wurtzite boron antimonide by HSE → calculated min. direct gap 2.00 eV, mass density 6.19 g/cm³, decomposition energy (negative if stable) 304 meV/atom
BiTaO4 (C2/c) by HSE → calculated min. direct gap 4.40 eV [experiment: BiTaO4 (P-1): band gap = 3.06 eV (powder, UV-vis diffuse reflectance)]
rhombohedral Ag3TeBr (R3, rhombohedral) by HSE → calculated min. direct gap 1.72 eV
monoclinic MoCs3N3 (C2/m, monoclinic) by HSE → calculated min. direct gap 2.24 eV
orthorhombic Rb2SbClF4 (Cmcm, orthorhombic) by HSE → calculated min. direct gap 5.55 eV
Li5Ta5W3O24 (R3) by HSE → calculated min. direct gap 4.54 eV, calculated Eg^SOC 4.37 eV
monoclinic Zr2MgCaN4 (P2/m, monoclinic) by HSE → calculated min. direct gap 1.68 eV
orthorhombic AsSeI (P2_12_12_1, orthorhombic) by HSE → calculated min. direct gap 2.10 eV
orthorhombic NbOBrF (Imm2, orthorhombic) by HSE → calculated min. direct gap 1.93 eV
CoPS (P213) by HSE → calculated min. direct gap 2.47 eV
orthorhombic ZnAs2O3Cl2 (Pnma, orthorhombic) by HSE → calculated min. direct gap 5.59 eV
α′-hafnium molybdate by PBE0 → calculated min. direct gap 5.73 eV, mass density 4.28 g/cm³
hexagonal KMgCO3F (P-6, hexagonal) by HSE → calculated min. direct gap 7.63 eV
antiperovskite lithium oxybromide by r2SCAN+rVV10 → calculated min. direct gap 5.13 eV
In4S5 (Pm) by HSE → calculated min. direct gap 2.41 eV, mass density 3.45 g/cm³, decomposition energy (negative if stable) 32 meV/atom
orthorhombic Zn2NaRbP2 (Pmma, orthorhombic) by HSE → calculated min. direct gap 1.36 eV
Rb2LiYF6 (Fm-3m) by HSE → calculated min. direct gap 9.22 eV, mass density 3.97 g/cm³, decomposition energy (negative if stable) 33 meV/atom
monoclinic BiGaP2O8 (C2, monoclinic) by r²SCAN → calculated min. direct gap 4.82 eV
tetragonal LiB3 (I-4m2, tetragonal) by HSE → calculated min. direct gap 1.43 eV
tetragonal VRbNF3 (P4mm, tetragonal) by HSE → calculated min. direct gap 3.25 eV
matlockite-type barium fluorobromide by HSE → calculated min. direct gap 6.07 eV [experiment: optical gap = 7.6 eV (excitation spectrum threshold)]
trigonal GaInS3 (P-3m1, trigonal) by r2SCAN+rVV10 → calculated min. direct gap 1.16 eV [experiment: GaInS3 (P61): band gap = 2.73 eV (imaging spectroscopic ellipsometry)]
NaTaO3 (R3m) by HSE → calculated min. direct gap 4.76 eV [experiment: NaTaO3 (perovskite, Pnma): band gap = 4.0 eV (powder, solid-state synthesis at 850 °C)]
rhombohedral B3AsP2 (R3m, rhombohedral) by PBE0 → calculated min. direct gap 4.20 eV, mass density 3.83 g/cm³
trigonal Mo3O12B2 (P31m, trigonal) by HSE → calculated min. direct gap 3.53 eV
trigonal Nb3TeI7 (P3m1, trigonal) by HSE → calculated min. direct gap 1.17 eV
orthorhombic Na5As2H (Cmc2_1, orthorhombic) by HSE → calculated min. direct gap 1.02 eV
orthorhombic silver metaphosphate (C222_1, orthorhombic), spin-restricted by r2SCAN+rVV10 → calculated min. direct gap 2.88 eV
RbH2PO2 (Imm2) by HSE → calculated min. direct gap 6.23 eV, mass density 2.46 g/cm³, decomposition energy (negative if stable) 57 meV/atom
ScTeCl (P42/mmc) by r2SCAN+rVV10 → calculated min. direct gap 0.90 eV
defect chalcopyrite CdAl2S4 (I-4) by HSE → calculated min. direct gap 4.00 eV [experiment: band gap = 4.2 eV (tetragonal, approximate)]
monoclinic Si2Cl3F (Cm, monoclinic) by HSE → calculated min. direct gap 2.94 eV